First-principles data

At the PET-MAD-S 1.6+D3(BJ) (machine-learned potential) level, zirconium(IV) chloride (ZrCl4) (space group No. 13) shows an E_form of -2.16 eV atom⁻¹. Experiment gives ZrCl4 (P2/c) a formation enthalpy of -980.5 kJ/mol (single crystal, 298 K).
According to r²SCAN, wurtzite ZnSe (space group P63mc) (remark: doubtful: it includes the strain energy of another functional's geometry) has an E_form of -0.85 eV atom⁻¹. In experiments on ZnSe (F-43m), the formation enthalpy is -160 kJ/mol (298 K, thermochemical tables).